At the PBE level, ordered InGa0.5Al0.5O3 (P-6m2, #187) (remark: without LO-TO splitting) shows a top zone-centre optical mode of 701 cm^-1.

According to r2SCAN, GaAlP2 (P3m1) (+0.8% uniaxial strain along [0001]) has a lowest zone-centre optic mode frequency (negative when imaginary) of 99.10 cm^-1.

At the PBE+D3(BJ) level, Ag5CuSn2 intermetallic (Pm, #6) (+1.12% [001]/[010] shear strain) shows an average DOS within approximately ±0.2 eV of the Fermi level of 0.256 states/eV per atom.

At the RPBE level, HfSi2N4 (I-42d, #122) shows a formation energy of -0.97 eV atom⁻¹.

At the rigid-ion Morse (force field) level, Mg5Zn2O7 (magnesium zinc oxide) (C2/m, #12) (+3% [010] uniaxial strain) shows a ΔE vs. the undeformed cell of 5.498 meV per atom and a uniaxial stress (+ tensile, − compressive) of 5.913 GPa.

At the r2SCAN level, CsVBr3 (cesium vanadium bromide) (P63/mmc, #194) (remark: not the ground state) shows a net spin moment of 0.60 μB/atom.

According to r2SCAN, TiIr2PtSi4 (Pm) (-3% uniaxial strain along [010]) has an average DOS within approximately ±0.2 eV of the Fermi level of 0.445 states/eV per atom, a ΔE vs. the undeformed cell of 3.296 meV per atom and a uniaxial stress (+ tensile, − compressive) of -1.994 GPa.

At the PET-MAD-S 1.6+D3(BJ) (machine-learned potential) level, HfSnS2Se2 (P3m1, #156) ((0001) plane strained biaxially by -3%) shows a ΔE vs. the undeformed cell of 22.20 meV per atom and an avg. in-plane stress (+ = tension) of -5.000 GPa.

According to LDA, ordered Zr0.5Ti0.5Si (Pmc21, #26) (+1% [100] uniaxial strain) has an a-axis lattice constant of 3.715 angstrom, a b of 5.104 angstrom, a lattice constant c of 6.669 angstrom, a mass per unit volume of 5.128 g cm⁻³, an average nearest-neighbour interatomic distance of 2.522 angstrom and a minimum first-shell coordination distance d_min of Zr of 2.614 angstrom.

At the r2SCAN level, TiRuO3 (titanium ruthenium oxide) (R3c, #161) (under an applied pressure of 2.5 GPa) shows an electron effective mass m* of 1.39 mₑ.

At the PBEsol level, a 2D slab of ordered WS1.5Se0.5 (biaxial in-plane strain ε = +0.75%) (remark: doubtful) shows a VBM depth below vacuum of 5.41 eV.

At the PBEsol level, B2 PtMn (remark: not the ground state) shows a mass per unit volume of 14.25 g cm⁻³, an average nearest-neighbour interatomic distance of 2.665 angstrom, an a-axis lattice constant of 3.077 angstrom and a shortest Pt nearest-neighbor distance of 2.665 angstrom.

According to HSE06, YIn4N5 (yttrium indium nitride) (I4/mmm, #139) has a calculated band gap of 0.78 eV.

According to vdW-DF-cx, PtCu2 intermetallic (P-3m1, #164) has an average DOS within approximately ±0.2 eV of the Fermi level of 0.344 states/eV per atom.

In experiments on YCu5 (P6/mmm), the volume is 14.76 Å³/atom (diffraction). According to PBEsol, CaCu5-type YCu5 has a mean atomic volume of 14.3 Å³/atom.

Experiment gives unstrained H2CdO2 (P-3m1) a highest zone-centre phonon of 3607 cm⁻¹ (powder, infrared absorption). According to MACE-MPA-0+D3(BJ) (machine-learned potential), H2CdO2 (P-3m1, #164) (-1.5% [0001] uniaxial strain) (remark: without LO-TO splitting) has a top zone-centre optical mode of 3714 cm^-1.

At the r2SCAN level, Sn3Ge (P-4m2) (-2.4% biaxial strain in the (001) plane) shows a mean atomic volume of 31.2 Å³/atom.

As measured, CoFe (ordered CsCl type, Pm-3m) has a saturation moment per atom of 2.5 μB (298 K, atomically ordered, approximate value). At the r2SCAN level, CoFe intermetallic (P-6m2, #187) shows a net spin moment of 2.32 μB/atom.

At the PBE level, YPtBi (F-43m) (-1% uniaxial strain along [111]) (remark: without LO-TO splitting) shows a top zone-centre optical mode of 157 cm^-1.

Measurements on CuRhO2 (R-3m) find a volume of 11.71 Å³/atom (diffraction). According to r2SCAN, 3R-CuRhO2 has a mean atomic volume of 11.8 Å³/atom.

According to LAK, Sr2MnO4 (strontium manganese oxide) (I4/mmm, #139) has a net spin moment of 0.00 μB/atom.

According to PET-OMat-S (machine-learned potential), BaGa2B2 (I4/mmm) has a C44 of 47.40 GPa, a Poisson's ratio νH in the Hill approximation of 0.230, a speed of sound (longitudinal, polycrystalline) of 4.537 km s⁻¹, a polycrystalline transverse sound velocity of 2.687 km s⁻¹ and a Debye temperature from elastic wave velocities of 340.9 K.

According to optB88-vdW, Hf3ZrTi2N6 (hafnium zirconium titanium nitride) (C2/m, #12) has an average DOS within approximately ±0.4 eV of the Fermi level of 0.398 states/eV per atom.

According to r2SCAN, ordered Hf0.75Zr0.25O2 (Amm2, #38) (+1% [001] uniaxial strain) has an a-axis lattice constant of 3.569 angstrom, a b of 7.133 angstrom, a lattice constant c of 10.48 angstrom, a mass per unit volume of 9.397 g cm⁻³, an average nearest-neighbour interatomic distance of 2.052 angstrom and a minimum first-shell coordination distance d_min of Zr of 2.066 angstrom.

At the PET-OMAD-S (machine-learned potential) level, MgCdHgSe3 (magnesium cadmium mercury selenide) (P3m1, #156) shows a mean atomic volume of 27.7 Å³/atom.

According to LDA, BiNbBr8 (C2/m) (+0.75% biaxial strain in the (001) plane) has a ΔE vs. the undeformed cell of 0.503 meV per atom and an avg. in-plane stress (+ = tension) of 0.372 GPa.

At the PBEsol level, AuScSn2O6 (gold scandium tin oxide) (Pmm2, #25) (under an applied pressure of 5 GPa) shows an a-axis lattice constant of 3.942 angstrom, a b of 8.228 angstrom, a lattice constant c of 3.952 angstrom, a mass per unit volume of 7.453 g cm⁻³, an average nearest-neighbour interatomic distance of 2.026 angstrom and a minimum first-shell coordination distance d_min of Au of 2.111 angstrom.

At the PBE+U level, Li5VO4 (lithium vanadium oxide) (Pmn21, #31) shows a maximum local spin moment of 1.840 μ_B.

According to MS2, a 2D slab of ZrTe2 (zirconium telluride) (uniaxial strain of +0.5% parallel to the shortest primitive vector) has a WF of 5.00 eV.

In experiments on unstrained SiC (33R, R3m), the band gap is 3.0 eV. According to LDA, 33R-SiC (R3m, #160) (-3% [1-100] uniaxial strain) has a calculated band gap of 1.49 eV.

According to PET-OMat-S (machine-learned potential), Y2Sc2AlN5 (yttrium scandium aluminum nitride) (Cm, #8) has a mean atomic volume of 12.5 Å³/atom.

According to LDA, NbOs2Al intermetallic (Fm-3m, #225) has a lowest zone-centre optic mode frequency (negative when imaginary) of 190.8 cm^-1.